At the PBE+D3(BJ) level, lithium hydroxide (LiOH) (P4/nmm) (-0.8% strain applied along the [110] axis) (remark: doubtful) shows a lattice constant c of 4.081 Å. In experiments on unstrained LiOH (red PbO type, P4/nmm), a = 3.546, c = 4.334 Å.
According to r2SCAN, Al3Zr3C5 (P6_3/mmc) (biaxially strained by -4.5% in the (10-10) plane) has a lattice constant c of 26.38 Å, a density of 5.499 g/cm³, a mean distance to the nearest neighbour of 2.086 Å, a shortest distance from Al to its first shell of neighbours of 1.907 Å, a longest distance from Al to its first shell of neighbours of 2.052 Å and a strain normal to the (10-10) plane of 2.375 %. Experimentally, unstrained Al3Zr3C5 (P63/mmc) has a = 3.347, c = 27.642 Å (powder, X-ray diffraction) and a density of 5.02 g/cm³ (ceramic).
At the PBEsol level, Ru2Ta4C3N3 (P-62m) (biaxially strained by +3% in the (10-10) plane) shows a lattice constant c of 5.849 Å, a density of 12.68 g/cm³, a mean distance to the nearest neighbour of 2.190 Å, a shortest distance from N to its first shell of neighbours of 2.174 Å, a longest distance from N to its first shell of neighbours of 2.458 Å and a strain normal to the (10-10) plane of -1.835 %.
At the PBEsol level, ordered SrHf0.5Ti0.5O3 (P4/mmm) (+2% strain applied along the [100] axis) shows a lattice constant c of 4.006 Å, a density of 6.400 g/cm³, a mean distance to the nearest neighbour of 2.139 Å, a shortest distance from Ti to its first shell of neighbours of 1.955 Å, a longest distance from Ti to its first shell of neighbours of 2.003 Å and a mean transverse strain of -0.494 %.
At the PBEsol level, NaHF2 (R-3m) shows a lattice constant c of 13.77 Å, a density of 2.160 g/cm³ and a mean distance to the nearest neighbour of 1.435 Å. As measured, it has a = 3.468, c = 13.76 Å (298 K, X-ray powder diffraction with a tungsten internal standard) and a density of 2.14 g/cm³.
According to PBE+D3(BJ), ordered ZrS0.5Se1.5 (P-3m1) (remark: doubtful) has a lattice constant c of 23.84 Å.
At the PBEsol level, Al2AsSb (R3m) (+0.8% biaxial strain in the (10-10) plane) shows a lattice constant c of 20.74 Å, a density of 3.954 g/cm³, a mean distance to the nearest neighbour of 2.526 Å, a shortest distance from Sb to its first shell of neighbours of 2.618 Å, a longest distance from Sb to its first shell of neighbours of 2.677 Å and a strain normal to the (10-10) plane of -0.544 %.
According to PBEsol, In2ZnCoLi4 (R3m) (biaxially strained by +0.8% in the (10-10) plane) has a lattice constant c of 21.92 Å, a density of 5.155 g/cm³, a mean distance to the nearest neighbour of 2.651 Å, a shortest distance from In to its first shell of neighbours of 2.607 Å, a longest distance from In to its first shell of neighbours of 3.232 Å and a strain normal to the (10-10) plane of -0.469 %.
At the PBE level, Co7LiO8 (R-3m) (remark: doubtful) shows a lattice constant c of 14.84 Å.
According to PBE, Al2Nb3Ti3C4 (P-3m1) (biaxially strained by +3% in the (10-10) plane) has a lattice constant c of 19.49 Å, a density of 5.271 g/cm³, a mean distance to the nearest neighbour of 2.278 Å, a shortest distance from Nb to its first shell of neighbours of 2.164 Å, a longest distance from Nb to its first shell of neighbours of 2.267 Å and a strain normal to the (10-10) plane of -1.360 %.
At the PBEsol level, AgBSi (P6_3/mmc) (remark: doubtful) shows a lattice constant c of 8.092 Å.
According to PBEsol, dimolybdenum nitride (Mo2N) (I4_1/amd) (+1.5% strain applied along the [100] axis) has a lattice constant c of 7.897 Å, a density of 9.641 g/cm³, a mean distance to the nearest neighbour of 2.065 Å, a shortest distance from N to its first shell of neighbours of 2.063 Å, a longest distance from N to its first shell of neighbours of 2.138 Å and a mean transverse strain of -0.404 %. Measurements on unstrained Mo2N (tetragonal, I41/amd) find a = 4.21, c = 8.06 Å. Measurements on unstrained Mo2N (β, tetragonal, I41/amd) find a density of 9.3 g/cm³.
According to r2SCAN, defect chalcopyrite zinc thiogallate (+0.5% strain applied along the [100] axis) has a lattice constant c of 10.37 Å, a density of 3.774 g/cm³, a mean distance to the nearest neighbour of 2.293 Å, a shortest distance from Ga to its first shell of neighbours of 2.284 Å, a longest distance from Ga to its first shell of neighbours of 2.289 Å and a mean transverse strain of -0.157 %. In experiments on unstrained ZnGa2S4 (defect chalcopyrite, I-4), a = 5.274, c = 10.44 Å (298 K, structure uncertain). In experiments on unstrained ZnGa2S4 (thiogallate, I-4), the density is 3.8 g/cm³.
According to PBEsol, AgCuCd (Imma) (remark: doubtful) has a lattice constant c of 7.191 Å.
At the PBE level, ordered Sc0.8In0.2N (I4/m) (biaxially strained by -1.6% in the (100) plane) shows a lattice constant c of 4.476 Å, a density of 5.225 g/cm³, a mean distance to the nearest neighbour of 2.201 Å, a shortest distance from Sc to its first shell of neighbours of 2.176 Å, a longest distance from Sc to its first shell of neighbours of 2.328 Å and a strain normal to the (100) plane of 1.089 %.
According to PBEsol, ordered NaCl0.8Br0.2 (R-3m) (biaxially strained by +1.2% in the (11-20) plane) has a lattice constant c of 49.76 Å, a density of 2.408 g/cm³, a mean distance to the nearest neighbour of 2.833 Å, a shortest distance from Br to its first shell of neighbours of 2.929 Å, a longest distance from Br to its first shell of neighbours of 2.950 Å and a strain normal to the (11-20) plane of -0.847 %.